Simulation summary

tetragonal O9 Pb3 Sn1 Zr2 [P4/mmm], at a pressure of 4 GPa
functional: HSE06@PBE
calculated E_g: 3.71 eV

MgCu5O6 [P3m1]
functional: DFT-PBE
N(E) within ~0.4 eV of E_F: 0.954 states/eV per atom
spin polarisation near the Fermi level: -14.71 %
max. atomic spin moment m_s: 0.371 μB

Y3FeO6 [Cmc21]
functional: PBE+U
formation energy: -3.44 eV atom⁻¹

RuIrO4 [Cmmm]
functional: DFT-r2SCAN
N(E) within ~0.2 eV of E_F: 0.433 states/eV per atom

hexagonal Ba1 Mn2 O6 Sr1 [P-6m2]
functional: DFT-PBE
remark: not the ground state
cell parameter a: 5.629 Å
length of lattice vector c: 4.906 Å
crystallographic density D_x: 5.315 g/cm^3
average nearest-neighbour interatomic distance: 2.098 Å

In2 Te3, two-dimensional structure
functional: DFT-HSE06
calculated minimum vertical band gap: 1.445 eV

In3O4Br [P4/mmm]
functional: MACE-MPA-0 (machine-learned potential)
remark: without LO-TO splitting
highest-frequency Γ mode without LO–TO splitting: 573 1/cm

monoclinic Bi1 Br8 Nb1 [C2/m], -1.5% biaxial strain parallel to (001)
functional: PBE+D3(BJ)
cell parameter a: 11.90 Å
cell length b: 7.919 Å
length of lattice vector c: 8.837 Å
crystallographic density D_x: 4.958 g/cm^3
average nearest-neighbour interatomic distance: 2.605 Å
smallest first-neighbour distance of bismuth: 2.767 Å

trigonal Hg2 O5 Sn1 Sr1 [P3m1]
functional: r²SCAN+D3(BJ)
remark: doubtful
N(E) within ~0.2 eV of E_F: 0.046 states/eV per atom

cubic Li1 Zn1 [Fd-3m]
functional: DFT (LDA)
second-order elastic constant C44: 58.05 GPa
Poisson's ratio (Hill): 0.249
polycrystalline longitudinal elastic wave velocity v_l: 4.700 km/s
aggregate shear-wave velocity V_S: 2.719 km/s
θ_D^el: 380.6 K

rutile SnO2 [P42/mnm], +0.8% biaxial strain in the (001) plane
functional: PET-MAD-S 1.6 (machine-learned potential)
V/N: 12.2 Å^3/atom
experiment: unstrained SnO2 (P42/mnm): volume 11.92 Å³/atom (diffraction)

tetragonal Ni1 Ru1 [P4/mmm]
functional: DFT-r2SCAN
N(E) within ~0.2 eV of E_F: 1.217 states/eV per atom
mean magnitude of the group velocity on the Fermi surface: 4.101 10⁵ m/s